Computed values

When BaSnS2 (P21/c) is measured, the volume is 28.57 Å³/atom (diffraction). With GGA-PBE, we obtain for barium tin sulfide (BaSnS2) (space group P2_1/c) an average volume per atom of 30.4 A^3/atom.

Calculations on rock-salt HfC (space group Fm-3m) with revPBE+D3 yield an average volume per atom of 12.3 A^3/atom.

Experimentally, CsH (Fm-3m) has a volume of 32.40 Å³/atom (diffraction). With HSE, we obtain for rock-salt CsH (space group Fm-3m) an average volume per atom of 32.8 A^3/atom.

As measured, RbF (Fm-3m) has a volume of 22.43 Å³/atom (diffraction). With revTPSS, we obtain for B1 RbF an average volume per atom of 23.2 A^3/atom.

In experiments on BaV2O8Se (Pnma), the volume is 14.02 Å³/atom (296 K, diffraction). With r²SCAN, we obtain for BaV2O8Se (space group Pnma) an average volume per atom of 14.2 A^3/atom.

When Cs2TeBr6 (Fm-3m) is measured, the volume is 35.85 Å³/atom (diffraction). With BLYP, we obtain for vacancy-ordered double perovskite Cs2TeBr6 an average volume per atom of 45.1 A^3/atom.

Calculations on cubic Laves phase LaAl2 (space group Fd-3m) with AM05 yield an average volume per atom of 21.7 A^3/atom.

Experimentally, BiAgCs2Cl6 (Fm-3m) has a volume of 31.43 Å³/atom (293 K, diffraction). With GGA-PBE, we obtain for elpasolite BiAgCs2Cl6 an average volume per atom of 32.8 A^3/atom.

Calculations on 1T-ZrS2 with LAK yield an average volume per atom of 24.2 A^3/atom.

Calculations on thallium mercury chloride (TlHgCl3) (space group Pnma) with r²SCANh yield an average volume per atom of 28.6 A^3/atom.

In experiments on BaGd2ZnO5 (Pnma), the volume is 14.34 Å³/atom (diffraction). Calculations on barium gadolinium zinc oxide (BaGd2ZnO5) (space group Pnma) with r²SCAN0 yield an average volume per atom of 14.2 A^3/atom.

Calculations on 2H-MoSe2 (space group P6_3/mmc) with HSE yield an average volume per atom of 22.7 A^3/atom.

Measurements on NbC (Fm-3m) find a volume of 11.16 Å³/atom (diffraction). With r²SCAN+D4, we obtain for rock-salt NbC (space group Fm-3m) an average volume per atom of 11.2 A^3/atom.

Experiment gives Ti2Ga (P63/mmc) a volume of 16.15 Å³/atom (diffraction). With vdW-DF-cx, we obtain for Ti2Ga intermetallic (space group P6_3/mmc) an average volume per atom of 15.7 A^3/atom.

Measurements on TiB2 (P6/mmm) find a volume of 8.55 Å³/atom (diffraction). With r²SCAN-L, we obtain for AlB2-type TiB2 an average volume per atom of 8.5 A^3/atom.

In experiments on InN (P63mc), the volume is 15.39 Å³/atom (diffraction). Calculations on indium nitride (InN) with RPBE yield an average volume per atom of 16.5 A^3/atom.